DFT results

According to MACE-MPA-0 (machine-learned potential), Mn2AuGa (space group P4/mmm) has a V/N of 15.2 Å^3/atom.
According to GGA-PBEsol, thiospinel NiCo2S4 ([001] axis strained uniaxially by +3%) has a V/N of 14.1 Å^3/atom.
According to LDA, ZrTi2N3 (space group P-3m1) (at 2.5 GPa) has a V/N of 9.8 Å^3/atom.
At the PET-OMat-S+D3(BJ) (machine-learned potential) level, HfZr2TiO8 (space group Cm) shows a V/N of 13.6 Å^3/atom.
At the Tersoff (force field) level, 19H-SiC (space group P3m1) shows a V/N of 10.1 Å^3/atom. As measured, SiC (P3m1) has a volume of 10.34 Å³/atom (diffraction).
At the optB88-vdW level, WSSe (space group P-3m1) shows a V/N of 19.8 Å^3/atom.
At the SevenNet-l3i5+D3(BJ) (machine-learned potential) level, WMoS4 (space group R3m) (+1% uniaxial strain along [11-20]) shows a V/N of 17.4 Å^3/atom.
According to vdW-DF-C09, PbSrZrSnO6 (space group P4/mmm) has a V/N of 14.0 Å^3/atom.
According to PBE+U, Mn3Sn3SiO8 (space group Cmc21) has a V/N of 19.7 Å^3/atom.
According to GGA-PBE, Na3AsS4 (space group P-421c) (-2.4% biaxial strain in the (100) plane) has a V/N of 22.0 Å^3/atom.
According to LDA, TaHfW2N4 (space group Pmm2) (Pmm2-ordered, unlike-pair fraction 67%) has a V/N of 10.3 Å^3/atom.
According to GGA-PBE, CuFeC2O6 (space group R-3) (-0.75% biaxial strain parallel to (0001)) has a V/N of 9.8 Å^3/atom.
At the MACE-MPA-0 (machine-learned potential) level, SiZr2NbO8 (space group P-4m2) shows a V/N of 10.9 Å^3/atom.
At the MACE-MPA-0 (machine-learned potential) level, In4AlAs5 (space group I-4m2) shows a V/N of 28.3 Å^3/atom.
According to PBE+D3(BJ), AgGaO2 (space group P4/mmm) has a V/N of 12.9 Å^3/atom. In the lab, AgGaO2 (Pna21) shows a volume of 13.59 Å³/atom (293 K, diffraction).
At the rev-vdW-DF2 level, MnSnCl6 (space group R3) shows a V/N of 25.3 Å^3/atom.
According to GGA-PBEsol, ordered Hf0.75Zr0.25O2 (space group P-42m) ([001] axis strained uniaxially by -1%) has a V/N of 10.8 Å^3/atom.
At the GGA-PBE level, SnSi5C6 (space group P3m1) shows a V/N of 11.5 Å^3/atom.
According to r²SCAN, pyrochlore La2Ti2O7 (space group Fd-3m) (+1% biaxial strain parallel to (001)) has a V/N of 13.0 Å^3/atom. Experimentally, unstrained La2Ti2O7 (P21) has a volume of 12.65 Å³/atom (diffraction).
At the GGA-PBE level, SrHfSb6 (space group Cm) shows a V/N of 29.1 Å^3/atom.
At the GFN1-xTB (tight binding) level, In5NP4 (space group R3m) shows a V/N of 24.8 Å^3/atom.
At the GGA-PBE level, ordered Ta0.5Nb0.5P (space group P-6m2) shows a V/N of 16.2 Å^3/atom.
According to GGA-PBE, Zr2TiN3 (space group P2/m) has a V/N of 11.4 Å^3/atom.
According to SevenNet-0 (machine-learned potential), ordered CuIn0.5Ga0.5O2 (space group Imm2) has a V/N of 12.8 Å^3/atom.
According to GGA-PBEsol, ZrSi2O6 (space group C222) has a V/N of 17.2 Å^3/atom.
At the LDA level, LiInO2 (space group I41/amd) (at 20 GPa) shows a V/N of 9.2 Å^3/atom.
According to GGA-PBE, Ni3Fe (space group I4/mmm) has a V/N of 11.1 Å^3/atom. In experiments on Ni3Fe (Pm-3m), the volume is 11.14 Å³/atom (diffraction).
At the PET-OMat-S (machine-learned potential) level, ScCuZn (space group Cmcm) shows a V/N of 16.4 Å^3/atom.
According to MACE-MPA-0 (machine-learned potential), ordered Ga0.2Al0.8P (space group Imm2) has a V/N of 20.7 Å^3/atom.
At the r²SCAN level, Ti (space group Fm-3m) shows a V/N of 17.4 Å^3/atom. In the lab, Ti (P63/mmc) shows a volume of 17.66 Å³/atom (diffraction).
At the GGA-PBEsol level, ferroelectric orthorhombic HfO2 (under 5 GPa pressure) shows a V/N of 10.7 Å^3/atom. As measured, HfO2 (P21/c) at ambient pressure has a volume of 11.53 Å³/atom (diffraction).
According to MS2, ordered Ca0.5Ba0.5SnO3 (space group P4/mmm) has a V/N of 13.5 Å^3/atom.